[DFT-PBEsol] rock-salt BaSe (Fm-3m), +2.4% uniaxial strain along [111]: harmonic mean of the directional hole effective masses = 0.465 m_e, strain energy E_s = 2.658 meV per atom, uniaxial stress (tension positive) = 1.039 GPa
[DFT-r2SCAN] TiGeO4 (F-43m), at 1.5 GPa: wavenumber of the lowest-lying optical phonon at the Brillouin zone centre (negative if imaginary) = -83.76 cm-1
[DFT-PBEsol] Hg2Zn2SeSTe2 (P3m1), -1.5% uniaxial strain along [0001]: ⟨ε_⊥⟩ = 0.437 %
[DFT-PBE] CdPbBi2 (P-4m2), at 2 GPa: N(E) within ~0.2 eV of E_F = 0.277 states/eV per atom, average Fermi velocity = 5.021 10⁵ m/s
[DFT-PBEsol] Ga3AlN3P (#8), ε_[001] = -3%, uniaxial: lattice parameter along the a axis = 12.25 Å, b = 3.365 Å, lattice constant c = 5.575 Å, density = 4.962 g/cc, nearest-neighbor distance averaged over all atoms = 1.986 Å, shortest Al nearest-neighbour distance = 1.925 Å
[PET-OMat-S (machine-learned potential)] ordered InP0.5As0.25Sb0.25 (#121): longitudinal acoustic velocity (polycrystalline average) = 4.018 km s⁻¹, polycrystalline shear wave velocity = 2.217 km s⁻¹, Debye temperature from elastic wave velocities = 237.8 K
[DFT-PBE] cubic CaVO3 (Pm-3m), at 9 GPa (remark: doubtful): largest local spin magnetic moment μ_spin = 0.299 Bohr magnetons
[DFT (LDA)] Na3SbSeS3 (#160), -2.25% biaxial strain parallel to (0001): harmonic mean of the directional hole effective masses = 0.866 m_e
[DFT-HSE06] WSTe, 2D sheet (remark: doubtful): electron affinity (EA) = 3.6 eV
[rVV10] NiCu2Al (#216), 1.5 GPa: cell volume per atom = 12 A^3/atom
[DFT-PBE] Pb2SbBr (#156): computed E_g^dir = 0.688 eV
[DFT-PBEsol] tetracobalt nitride (#221): C44 = 88.49 GPa, largest local spin magnetic moment μ_spin = 1.899 Bohr magnetons, Poisson's ratio ν_H in the Hill approximation = 0.308, longitudinal acoustic velocity (polycrystalline average) = 6.917 km s⁻¹, polycrystalline shear wave velocity = 3.644 km s⁻¹, Debye temperature from elastic wave velocities = 565.4 K; vs observed: Co4N (Pm-3m): ordered moment = 1.43 μB (film, for Co, 300 K, XMCD)
[SevenNet-0 (machine-learned potential)] CuSrLaTeO6 (#216): formation energy from the elements = -1.9 eV per atom
[GFN1-xTB (tight binding)] ordered Ge0.75Si0.25 (#186): wavenumber of the lowest-lying optical phonon at the Brillouin zone centre (negative if imaginary) = 43.74 cm-1
[DFT-PBEsol] ordered In0.75Ga0.25Sb (#8): cell volume per atom = 33 A^3/atom
[DFT-PBE] Cs3Bi7Se12 (#8), ε_[100] = +1%, uniaxial: harmonic mean of the directional hole effective masses = 0.300 m_e
[DFT-PBEsol] Mg4H7F (#38), uniaxial strain ∥ [010]: -1.5%, transverse dimensions constant (remark: without LO-TO splitting): highest optical phonon frequency at Γ = 1502 cm-1
[HSE06@PBE] zinc-blende GaN (F-43m), -1.5% uniaxial strain along [111]: computed energy gap = 2.7 eV; vs observed: unstrained GaN (zincblende, F-43m): band gap = 3.3 eV (0 K, direct)
[PET-OMAD-S (machine-learned potential)] ordered Ba0.5Ca0.5Al4 (#12) (remark: doubtful): cell volume per atom = 22 A^3/atom
[PET-OMat-S (machine-learned potential)] Fe5Co6Pt2Ni (#99) (remark: without LO-TO splitting): highest optical phonon frequency at Γ = 279 cm-1
[DFT (LDA)] IrPtGe2 (Pmc21) (remark: doubtful: it includes the strain energy of another functional's geometry): formation energy from the elements = -0.5 eV per atom
[GLLB-SC] MgZn2O3 (#36): computed E_g^dir = 3.267 eV; vs observed: MgZn2O3 (alloy, P63mc): band gap = 3.99 eV (film, optical transmission)
[DFT-PBEsol] YScTa2O8 (#3), +1% biaxial strain parallel to (001): strain energy E_s = 1.677 meV per atom, ⟨σ_∥⟩ (tension positive) = 2.506 GPa
[DFT-r2SCAN] W2MoSi6 (C2/m), -1% biaxial strain in the (010) plane: lattice parameter along the a axis = 8.359 Å, b = 3.223 Å, lattice constant c = 9.535 Å, density = 8.837 g/cc, nearest-neighbor distance averaged over all atoms = 2.566 Å, shortest Si nearest-neighbour distance = 2.553 Å
[CHGNet 0.3.0+D3(BJ) (machine-learned potential)] perovskite potassium nickel trifluoride (#221), +1.6% biaxial strain parallel to (001): wavenumber of the lowest-lying optical phonon at the Brillouin zone centre (negative if imaginary) = 96.49 cm-1
[MACE-MPA-0 (machine-learned potential)] MnFePdNi5 (#71): wavenumber of the lowest-lying optical phonon at the Brillouin zone centre (negative if imaginary) = 111.2 cm-1
[rev-vdW-DF2] PbSnS2 (C2/m): lattice parameter along the a axis = 13.79 Å, b = 4.161 Å, lattice constant c = 7.213 Å, density = 6.355 g/cc, nearest-neighbor distance averaged over all atoms = 2.919 Å, lattice angle β of the conventional cell = 100.1 deg; vs observed: PbSnS2 (teallite, Pnma): density = 6.501 g/cm³
[vdW-DF-cx] GeBi2Te4, 2D sheet (remark: doubtful): electron affinity (EA) = 4.9 eV
[PBE+U] Eu3Ni6Ga2 (Im-3m): largest local spin magnetic moment μ_spin = 6.740 Bohr magnetons
[DFT-r2SCAN] strontium digallide (#191), ε_[1-100] = -0.8%, uniaxial: wavenumber of the lowest-lying optical phonon at the Brillouin zone centre (negative if imaginary) = 82.06 cm-1
[MACE-MPA-0 (machine-learned potential)] InPbO2 (P4/mmm) (remark: without LO-TO splitting): highest optical phonon frequency at Γ = 111 cm-1
[DFT-PBE] RuCoSnAl (P4mm): cell volume per atom = 14 A^3/atom